DFT results

Crystal & Symmetry & Case & Method & Remark & Result & experiment \\
\hline
Al$_{5}$Si & P31m, trigonal & $\mathrm{Sb_{Si}}$, sublattice concentration 1/12 & HSEsol & - & density of states within about 0.4 eV of the Fermi level 0.373 states/eV per atom & - \\
As$_{2}$CoP$_{2}$Rh & Pc, monoclinic & - & r2SCAN0 & - & median energy of the optical transitions 4.508 eV & - \\
AgKSe & P4/nmm, tetragonal & (100) facet, film thickness 17.8 Å & TM & doubtful: it includes the strain energy of another functional's geometry & surface energy 0.45 J/m2 & - \\
Mo$_{3}$S$_{4}$Se$_{4}$Sn & P3m1, trigonal & $\mathrm{P_{S}}$ (site 2 of 4), sublattice concentration 1/12 & r²SCAN & - & density of states within about 0.4 eV of the Fermi level 0.189 states/eV per atom & - \\
F$_{6}$K$_{2}$NaRh & Fm$\bar{3}$m, cubic & - & GGA-PBEsol & - & volume 14.6 Å³/atom & volume 14.62 Å³/atom (diffraction) \\
KCaAs & P4/nmm & (100) surface, 10.1 Å film & HSE & - & mean distance to the nearest neighbour 2.999 Å; distance between the film's outermost nuclei 7.643 Å; shortest distance between two atoms 2.833 Å & - \\
ordered PtSe$_{1.5}$Te$_{0.5}$ & Pm, monoclinic & sheet, 3-layer slab & r2SCAN+D3(BJ) & doubtful & work function 4.34 eV & - \\
ordered Cs$_{0.5}$Li$_{0.5}$I & Immm, orthorhombic & neutral $\mathrm{Vac_{Cs}}$, relative to the pure elements, supercell of 32 atoms & r²SCAN & - & formation energy 4.65 eV & - \\
Nb5CrRuPd & Pmm2 & - & GGA-PBEsol & - & density of states within about 0.4 eV of the Fermi level 0.911 states/eV per atom; spin polarisation near the Fermi level 2.52 %; largest spin moment on one atom 1.391 μB; energy of mixing from Cr6RuPd and Nb6RuPd in the Pm-3 structure 34.88 meV/atom & - \\
MgZr2Pt2 & P4/mbm & neutral H interstitial, 30-atom cell, from the pure elements & r²SCAN & - & formation energy -0.42 eV & - \\
H$_{6}$K$_{2}$O$_{6}$Sn & R$\bar{3}$, rhombohedral & neutral $\mathrm{Vac_{Sn}}$, 60 atoms/cell & M06-SX & - & computed widest gap near the Fermi level 4.671 eV; computed gap between filled and empty levels 4.671 eV & - \\
Ca$_{5}$S$_{6}$Sr & C2/m, monoclinic & $\mathrm{As_{S}}$ (site 2 of 2), sublattice concentration 1/24 & r²SCAN & - & lattice constant a 7.084 Å; lattice constant b 12.27 Å; lattice constant c 7.044 Å; mean distance from the doped site to its 6 nearest neighbours 2.961 Å; change in volume per atom 0.722 % & - \\